With HSEsol, we obtain for 6H-SiC (P63mc, No. 186) (initialized in form 2 of P63mc) a calculated Eg (direct) of 4.115 eV. As measured, SiC (3C, F-43m) has a smallest direct gap of 5.8 eV (X5v-X1c critical point transition, assigned with band calculation, reflectivity).

With DFT (PBEsol), we obtain for TiSi5C6 (P3m1, No. 156) a lowest Γ-point phonon frequency excluding acoustic modes (imaginary reported as negative) of 88.27 cm⁻¹.

With DFT (PBE), we obtain for Rh2O3 (R-3c) (-0.75% biaxial strain in the (10-10) plane) a c of 13.94 angstrom, a volumetric mass density of 7.794 g/cm3, a mean distance to the closest neighbouring atom of 2.044 angstrom, a minimum distance from O to its nearest neighbors of 2.043 angstrom, a distance from O to its farthest first-shell neighbor of 2.087 angstrom and an out-of-plane strain normal to (10-10) of 0.784 %. Measurements on unstrained Rh2O3 (D5_1 type (corundum), R-3c) find a = 5.11, c = 13.83 Å. Measurements on unstrained Rh2O3 (hexagonal, R-3c) find a density of 8.2 g/cm³ (298 K).

With PET-OMat-S (machine-learned potential), we obtain for Ta3GeSn2 (P3m1, No. 156) (remark: without LO-TO splitting) a highest-frequency Γ mode without LO–TO splitting of 231 cm⁻¹.

Calculations on NbNaO3 (R3m, No. 160) (sheared by +4.5% between the [1-100] and [11-20] axes) with DFT (PBEsol) yield an E_strained − E_unstrained of 4.840 meV/atom and a shear stress component of 2.770 GPa.

Calculations on Si7C (P-43m) with DFT-LDA (remark: doubtful) yield an average DOS within approximately ±0.2 eV of the Fermi level of 0.054 states/eV per atom.

With DFT (PBEsol), we obtain for WFeCo3Cu3 (P-4m2) a volumetric mass density of 11.11 g/cm3, a mean distance to the closest neighbouring atom of 2.498 angstrom, a lattice constant a of 3.546 angstrom, a c of 7.213 angstrom and a mean distance between the tungsten site and the 12 closest atoms of 2.536 angstrom.

Calculations on CrTiC2 (R-3m, No. 166) (uniaxial strain ∥ [0001]: -2.4%) with PET-OMat-S (machine-learned potential) yield a lowest Γ-point phonon frequency excluding acoustic modes (imaginary reported as negative) of 153.1 cm⁻¹.

With DFT (PBE), we obtain for VTi2HfO8 (Cmmm, No. 65) (ε_biax = -1.6% in the (010) plane) a highest spin magnetic moment among all atomic sites of 0.817 Bohr magnetons.

With r2SCAN meta-GGA, we obtain for SnHgCO (R3m, No. 160) (sheared by +1.8% between the [1-100] and [0001] axes) (remark: without LO-TO splitting) a highest-frequency Γ mode without LO–TO splitting of 602 cm⁻¹.

Calculations on γ-GaSe (R3m, No. 160) (ε_biax = -1% in the (0001) plane) with SevenNet-0+D3(BJ) (machine-learned potential) (remark: without LO-TO splitting) yield a highest-frequency Γ mode without LO–TO splitting of 291 cm⁻¹. Experiment gives unstrained GaSe (γ, R3m) a highest zone-centre phonon of 307.4 cm⁻¹ (single crystal, 298 K, A1 mode, Raman scattering).

With PET-MAD-S 1.6 (machine-learned potential), we obtain for gamma-Nb5Si3 (ε_biax = -2% in the (11-20) plane) a V/N of 16 Å3/atom. In the lab, unstrained Nb5Si3 (I4/mcm) shows a volume of 16.03 Å³/atom (diffraction).

Calculations on a sheet of ZrTe2 with DFT-LDA yield a mean distance to the closest neighbouring atom of 2.859 angstrom, a thickness between the outermost atoms of 3.596 angstrom, a lattice constant a of 3.850 angstrom and a mean distance between the zirconium site and the 6 closest atoms of 2.859 angstrom.

Calculations on Si4CSn3 (Pm, No. 6) (under 2 GPa) with r2SCAN meta-GGA yield a distance from Si to its farthest first-shell neighbor of 2.574 angstrom and a relative volume change of -2.354 %.

Calculations on RuZrSr2O6 (C2/m, No. 12) (+3% [100] uniaxial strain, lateral dimensions fixed) with DFT (PBE) yield a calculated VBM–CBM gap of 0.0 eV.

Calculations on Al2Sc2YN5 (R-3m, No. 166) with PET-MAD-S 1.6 (machine-learned potential) yield a C44 of 135.7 GPa.

Calculations on MoW3Se4Te4 (Pmm2, No. 25) (uniaxial strain ∥ [001]: -3%) with GW (G₀W₀@PBE) yield a calculated Eg (direct) of 1.063 eV.

Calculations on Co4EuBe4 (P42/nmc, No. 137) with PBE+U yield a highest spin magnetic moment among all atomic sites of 6.650 Bohr magnetons.

Calculations on FeY2NaO6 (R-3, No. 148) with SevenNet-l3i5 (machine-learned potential) yield a V/N of 12 Å3/atom.

Calculations on NiPdCo (P3m1, No. 156) with MACE-MPA-0 (machine-learned potential) yield a C44 of 82.41 GPa, an isotropic Poisson ratio (VRH) of 0.299, a longitudinal sound velocity vl (polycrystalline) of 5.581 km/s, a transverse elastic wave velocity in the polycrystal of 2.990 km/s and a Debye characteristic temperature from elastic data of 426.5 K.

With r2SCAN meta-GGA, we obtain for AuHf2 (I4/mmm, No. 139) a V/N of 20 Å3/atom. In the lab, it shows a volume of 20.19 Å³/atom (diffraction).

Calculations on matlockite-type SrFCl (P4/nmm, No. 129) with SCAN yield a calculated VBM–CBM gap of 6.5 eV.

Calculations on Li7SbO6 (R3, No. 146) with RPBE yield a calculated VBM–CBM gap of 3.5 eV.

With PBE+rVV10L, we obtain for NaK2AsCl6 (Fm-3m, No. 225) (under 2 GPa) an effective mass of electrons of 0.51 mₑ.

With Stillinger-Weber (force field), we obtain for Zn2Cd4S3Se3 (P3m1, No. 156) a C44 of 33.68 GPa.

With SevenNet-0+D3(BJ) (machine-learned potential), we obtain for orthorhombic tridymite (SiO2) (C2221, No. 20) (uniaxial strain ∥ [010]: +3%) an E_strained − E_unstrained of 3.102 meV/atom and an applied uniaxial stress (σ > 0 for tension) of 2.328 GPa.

Calculations on Nb5ZrN6 (Cmmm, No. 65) (under 9 GPa) with r2SCAN meta-GGA yield a lattice constant a of 4.382 angstrom, a unit-cell parameter b of 13.25 angstrom, a c of 4.410 angstrom, a volumetric mass density of 8.297 g/cm3, a mean distance to the closest neighbouring atom of 2.171 angstrom and a minimum distance from N to its nearest neighbors of 2.147 angstrom.

With r2SCAN meta-GGA, we obtain for BaGa2ZrO6 (P4/mmm) a reciprocal of the direction-averaged inverse hole effective mass of 1.157 mₑ.

Calculations on B3PAs2 (Imm2, No. 44) (ε_biax = +1.6% in the (100) plane) with PET-MAD-S 1.6 (machine-learned potential) yield an E_strained − E_unstrained of 7.272 meV/atom and an average in-plane stress (tensile positive) of 5.467 GPa.

With DFT (PBEsol), we obtain for Co2AgTa (P4/mmm, No. 123) an average band velocity magnitude at EF of 4.273 10⁵ m/s, a polycrystalline shear modulus in the Voigt-Reuss-Hill approximation of 108.0 GPa, a Hill-averaged Young's modulus of 280.3 GPa, a C11 of 352.9 GPa, a C12 of 139.0 GPa and a C13 of 196.5 GPa.

With rigid-ion Morse (force field), we obtain for anatase-type SnO2 (uniaxial strain ∥ [110]: -3%) a V/N of 13 Å3/atom. As measured, unstrained SnO2 (P42/mnm) has a volume of 11.92 Å³/atom (diffraction).

With DFT (PBEsol), we obtain for GaIn2AlO6 (R3, No. 146) an effective mass of electrons of 0.22 mₑ.